Calculations on LaYSc2O6 (space group No. 8) (uniaxially strained by +1.5% along [100]) with HSE06 yield a calculated electronic band gap of 4.9 eV.
With PBE0@PBE, we obtain for cubic SrZrO3 (space group Pm-3m) (at 3 GPa) a calculated electronic band gap of 6.0 eV.
Calculations on SrCd2Sb2 (space group P-3m1) (+1.5% biaxial strain in the (10-10) plane) with PBE yield a calculated electronic band gap of 0.0 eV.
With r2SCAN, we obtain for WO3 (space group No. 113) a calculated electronic band gap of 1.5 eV. Measurements on WO3 (P21/c) find a band gap of 2.7 eV (indirect).
With rVV10, we obtain for Zr2S3Se (space group No. 156) a calculated electronic band gap of 0.5 eV.
With r2SCAN, we obtain for tetragonal CsPbI3 (using the CsSnI3 cell parameters) a calculated electronic band gap of 1.8 eV.
Calculations on GaN (+1.8% [0001]/[11-20] shear strain) with HSE06@PBE yield a calculated electronic band gap of 2.9 eV. Experimentally, unstrained GaN (wurtzite, P63mc) has a band gap of 3.44 eV (300 K).
Calculations on Cd2SeTe (space group P3m1) (+3% biaxial strain in the (0001) plane) with mBJ yield a calculated electronic band gap of 1.4 eV.
Calculations on NiCuAl3 (space group No. 156) with PBE yield a calculated electronic band gap of 0.0 eV.
With HSE06@PBE, we obtain for TaNbO5 (space group No. 11) (under biaxial strain of -1.5% in the (001) plane) a calculated electronic band gap of 3.9 eV.
With PBE, we obtain for Nb2Se5 (space group No. 59) a calculated electronic band gap of 0.0 eV.
With PBEsol, we obtain for LaPd (space group Cmcm) a calculated electronic band gap of 0.0 eV.
Calculations on TaNbW2Se8 (space group No. 65) with LDA yield a calculated electronic band gap of 0.0 eV.
Calculations on CoPd (space group No. 166) (under biaxial strain of +0.75% in the (10-10) plane) with WC yield a calculated electronic band gap of 0.0 eV. When unstrained Pd0.5Co0.5 (alloy) is measured, the band gap is 0 eV (metallic, no gap).
With HSE06@PBE, we obtain for a two-dimensional crystal of Sb2Se2Te (biaxial strain ε_∥ = +1.6%) a calculated electronic band gap of 1.0 eV.
With PBE+D3, we obtain for bcc Ag a calculated electronic band gap of 0.0 eV. When Ag (Fm-3m) is measured, the band gap is 0 eV (a metal, no gap).
Calculations on WMoSe4 (space group No. 187) (under biaxial strain of +1.2% in the (0001) plane) with HSE06 yield a calculated electronic band gap of 1.2 eV. In experiments on Mo0.5W0.5Se2 (monolayer, P63/mmc), the optical gap is 1.57 eV (monolayer, 300 K, photoluminescence).
With PBE, we obtain for GaAlO3 (space group No. 148) a calculated electronic band gap of 3.7 eV. Experimentally, GaAlO3 (alloy, R-3c) has a band gap of 6.45 eV (film, XPS energy-loss onset).
With LDA, we obtain for Cu2InAlO4 (space group No. 164) (under biaxial strain of +3% in the (10-10) plane) a calculated electronic band gap of 0.5 eV.
Calculations on benitoite-type BaZrSi3O9 (under biaxial strain of -1.5% in the (0001) plane) with HSE06 yield a calculated electronic band gap of 6.6 eV.
With HSE06@PBE, we obtain for willemite-II Si3N4 (under biaxial strain of -4.5% in the (110) plane) a calculated electronic band gap of 5.1 eV. As measured, unstrained Si3N4 (amorphous) has a band gap of 5.0 eV (approximate value).
With GW (G0W0@PBE), we obtain for LiF (uniaxially strained by +0.5% along [001]) a calculated electronic band gap of 13.3 eV. As measured, unstrained LiF (Fm-3m) has a band gap of 14.0 eV.
Calculations on YScAlN3 (space group No. 44) (using the YScGaN3 cell parameters) with PBEsol yield a calculated electronic band gap of 0.5 eV.
With LDA, we obtain for InAlSeTe2 (space group No. 160) a calculated electronic band gap of 0.0 eV.
With PBE0, we obtain for SnSiC2 (space group P3m1) a calculated electronic band gap of 3.0 eV.
With PBEsol+D3, we obtain for MgZnGeO4 (space group No. 24) a calculated electronic band gap of 2.4 eV.
Calculations on ZnO (+1.5% [11-20]/[0001] shear strain) with GW (G0W0@PBE) yield a calculated electronic band gap of 2.1 eV. Experimentally, unstrained ZnO (P63mc) has a band gap of 3.44 eV.
Calculations on ZnSnF6 (space group No. 6) (under biaxial strain of -3% in the (100) plane) with PBE0@PBE yield a calculated electronic band gap of 4.9 eV.
With vdW-DF, we obtain for SnSi3O8 (space group P2/m) (+1.5% uniaxial strain along [001]) a calculated electronic band gap of 2.9 eV.
With vdW-DF-C09, we obtain for a two-dimensional crystal of NbWMoS6 a calculated electronic band gap of 0.0 eV.
Calculations on Al2BN3 (space group No. 156) (external pressure of 4 GPa) with r2SCAN yield a calculated electronic band gap of 5.0 eV.
Calculations on BaTeF6 (space group Fdd2) (-1% uniaxial strain along [010]) with optB88-vdW yield a calculated electronic band gap of 5.2 eV.